| Crystal | Symmetry | Case | Functional | Remark | Calculated E_gap [eV] | measured |
|---|---|---|---|---|---|---|
| pyrite-type SnN2 | - | - | DFT-HSE06 | - | 2.40 | - |
| rhombohedral V4Sr4O11 | No. 166 | - | DFT-HSE06 | - | 2.11 | - |
| cubic Hf2Ho2O7 | No. 227 | - | DFT-HSE06 | 4f levels left out | 4.56 | - |
| cubic perovskite TiBaO3 | - | - | DFT-HSE06 | - | 3.26 | band gap 3.41 eV (thermal gap from high-temperature equilibrium conductivity (above 600 C), conductivity minimum vs PO2) |
| thortveitite-type In2Ge2O7 | No. 12 | - | HSEsol | - | 3.97 | band gap 4.43 eV |
| tetragonal Mo2TiB2 | No. 127 | - | DFT-r2SCAN | - | 0.00 | - |
| β-Cd3TeO6 | - | - | DD-RSH-CAM with spin-orbit coupling | - | 3.79 | - |
| monoclinic Nb2ScO6 | No. 14 | - | DFT-HSE06 | - | 0.00 | - |
| Cd3Ga2Te6 | C2 | - | DFT-HSE06 | - | 1.50 | - |
| monoclinic SbS2 | No. 4 | - | G0W0 with spin-orbit coupling | - | 1.90 | - |
| trigonal AlSiSe3 | No. 162 | - | DFT-HSE06 | - | 2.55 | - |
| orthorhombic Ti8Pb8O23 | No. 25 | - | DFT-HSE06 | - | 1.39 | - |
| hexagonal MgB2 | - | - | DFT-r2SCAN | - | 0.00 | band gap 0 eV (a metal, no gap) |
| chalcopyrite CdSiAs2 | - | start: HSE06 | GW (G0W0@HSE06) | - | 1.66 | band gap 1.55 eV |
| K2Mg2Si2O7 | P-31m | - | DFT-HSE06 | - | 7.06 | - |
| trigonal ScY2N3 | No. 164 | - | TASK | - | 0.96 | - |
| tetragonal CdAg2GeSe4 | No. 82 | - | DFT-HSE06 | - | 1.17 | - |
| monoclinic Sr2GeO4 | No. 14 | - | DFT-HSE06 | - | 5.52 | - |
| SiO2 | Fd-3m | - | DFT-r2SCAN | - | 6.05 | SiO2 (amorphous, fused silica): band gap 9.0 eV (298 K) |
| monoclinic YScO4 | No. 8 | - | DFT-HSE06 | - | 5.37 | - |
| scheelite-type MoSrO4 | - | - | DFT-HSE06 | - | 5.41 | - |
| tetragonal CdSr4O5 | No. 87 | - | DFT-HSE06 | - | 3.68 | - |
| tetragonal Be2MgN2 | No. 140 | - | r2SCAN+rVV10 | - | 3.26 | - |
| stibioclaudetite (SbAsO3) | No. 14 | - | HSE06+D3 | - | 4.46 | - |